Calculated properties

We ran MACE-MPA-0 (machine-learned potential) on TiHfCN in No. 123 (biaxially strained by +0.75% in the (001) plane) (remark: without LO-TO splitting) and found that its highest zone-center phonon frequency is 558 cm⁻¹.
We ran TPSS on lanthanum oxyselenide in No. 164 (uniaxial strain ∥ [0001]: +2%) (remark: doubtful) and found that its mean electron effective mass is 0.88 electron masses.
When RhTe2 in Pnnm is calculated with PET-OMat-S (machine-learned potential), the formation energy is -0.41 eV per atom.
We ran DFT-r2SCAN on Hf3Nb2N5 in No. 166 and found that its lattice constant a is 3.157 Å, its lattice constant c is 38.86 Å, its density is 11.75 g/cm³ and its mean distance to the nearest neighbour is 2.229 Å.
We ran r²SCAN+rVV10 on Sn2WMoSe8 in Imm2 and found that its density is 6.863 g/cm³, its mean distance to the nearest neighbour is 2.633 Å, its lattice constant a is 3.534 Å, its lattice constant b is 25.69 Å, its lattice constant c is 6.125 Å and its mean distance from the Sn site to its 6 nearest neighbours is 2.685 Å.
When a 2D form of In3SbTe6 is calculated with DFT-HSE06, the calculated band gap is 0.64 eV.
We ran mBJ on MgCdZn4O6 in No. 10 (ε_biax = +1.6% in the (001) plane, all other strains zero) (remark: doubtful) and found that its hole mass (harmonic mean over directions) is 0.904 m_e.
When corundum-type titanium(III) oxide in No. 167 is calculated with DFT (LDA), the volume is 10.0 Å³ per atom. As measured, it has a volume of 10.53 Å³/atom (diffraction).
We ran DFT-r2SCAN on HfSi3C2Ge2 in No. 156 (remark: doubtful: it includes the strain energy of another functional's geometry) and found that its formation energy is 0.16 eV per atom.
When rock-salt lithium chloride (biaxially strained by -1% in the (001) plane) is calculated with r²SCAN+D3(BJ), the calculated band gap is 7.59 eV. Measurements on unstrained LiCl (Fm-3m) find a band gap of 9.4 eV.
We ran HSE06@PBE on Ba2PbSnF8 in No. 99 and found that its calculated band gap is 4.28 eV.
We ran DFT-PBE on Ga3B3N5As in No. 8 (uniaxial strain ∥ [100]: +0.8%) and found that its energy relative to the unstrained cell is 0.292 meV/atom and its uniaxial stress, positive in tension is 0.956 GPa.
When As2SiTeO8 in No. 6 is calculated with rev-vdW-DF2, the calculated band gap is 1.59 eV.
We ran DFT-PBEsol on lithium lanthanum tungstate in No. 82 (biaxially strained by -3% in the (001) plane) and found that its strain normal to the (001) plane is 2.381 %.
We ran PBEsol0 on Sc2Ge2Te5 in No. 164 (uniaxial strain ∥ [1-100]: +1%) and found that its calculated smallest direct gap is 1.656 eV.
We ran DFT-r2SCAN on Y-123 (YBa2Cu3O7) (uniaxial strain ∥ [100]: +2%) and found that its volume is 13.3 Å³ per atom. When unstrained YBa2Cu3O7 (Pmmm) is measured, the volume is 13.30 Å³/atom (diffraction).
We ran DFT-PBE on hexagonal close-packed nickel and found that its longitudinal speed of sound in a polycrystal is 5.789 km/s, its transverse speed of sound in a polycrystal is 2.948 km/s and its elastic Debye temperature is 443.5 K. When Ni (Fm-3m) is measured, the longitudinal speed of sound is 5.81 km/s (298 K) and the transverse speed of sound is 3 km/s (isotropic). When Ni (fcc, Fm-3m) is measured, the Debye temperature is 375 K (mean value).
We ran DFT-PBE on Cd3HgS2Se2 in No. 6 and found that its lattice constant a is 7.028 Å, its lattice constant b is 4.306 Å, its lattice constant c is 7.448 Å, its density is 5.598 g/cm³, its mean distance to the nearest neighbour is 2.604 Å and its β of the conventional cell is 90.00 °.
We ran DFT-PBEsol on a sheet of In2Ga2SSe3 (-1.5% biaxial strain in its plane) (remark: doubtful) and found that its electron affinity is 4.08 eV.
When Ga2PAs in No. 31 (ε_biax = +2% in the (001) plane, all other strains zero) is calculated with DFT-PBEsol, the hole mass (harmonic mean over directions) is 0.120 m_e, the energy relative to the unstrained cell is 8.873 meV/atom and the mean in-plane stress, positive in tension is 3.199 GPa.
We ran DFT (LDA) on carbon dioxide in No. 181 and found that its energy relative to the P41212 structure is 245.2 meV/atom.
When Zn2SSe in No. 115 is calculated with PET-OMAD-S (machine-learned potential), the volume is 20.7 Å³ per atom.
We ran DFT-PBEsol on lanthanum gallate in No. 74 and found that its volume is 11.7 Å³ per atom. As measured, LaGaO3 (Pnma) has a volume of 11.74 Å³/atom (diffraction).
We ran DFT-PBE on CSi3 in No. 115 (remark: doubtful) and found that its density of states within about 0.2 eV of the Fermi level is 0.124 states/eV per atom.
When Fe7Co5Ni2 in No. 65 is calculated with DFT-PBE, the longest distance from Ni to its first shell of neighbours is 2.481 Å.
When CoNiAl in No. 107 is calculated with DFT-PBE, the lattice constant a is 2.839 Å, the lattice constant c is 8.650 Å, the density is 6.887 g/cm³, the mean distance to the nearest neighbour is 2.463 Å, the shortest distance from Al to its first shell of neighbours is 2.461 Å and the longest distance from Al to its first shell of neighbours is 2.468 Å.
We ran PBE+D3 on beta-GaAlO3 in C2/m (-1.2% biaxial strain in the (010) plane) and found that its calculated smallest direct gap is 3.131 eV. Experiment gives GaAlO3 (alloy, R-3c) a band gap of 6.45 eV (film, XPS energy-loss onset).
We ran SevenNet-0 (machine-learned potential) on PZT 50/50 in No. 38 (remark: without LO-TO splitting) and found that its highest zone-center phonon frequency is 779 cm⁻¹.
When Y3InC in No. 221 (biaxially strained by -2.4% in the (110) plane) is calculated with DFT-r2SCAN, the calculated band gap is 0.00 eV.
We ran PBEsol+D3(BJ) on CsNaAu2 in No. 123 and found that its density of states within about 0.2 eV of the Fermi level is 0.083 states/eV per atom.
We ran WC on cotunnite-type calcium hydride (ε_biax = -2.4% in the (010) plane, all other strains zero) (remark: doubtful) and found that its hole mass (harmonic mean over directions) is 2.694 m_e.
We ran GW (G0W0 from PBE) on stishovite (SiO2) in P42/mnm (+1.5% uniaxial strain along [110]) and found that its calculated smallest direct gap is 7.768 eV. In experiments on unstrained SiO2 (P42/mnm), the optical gap is 8.75 eV (single crystal, 290 K, optical absorption threshold).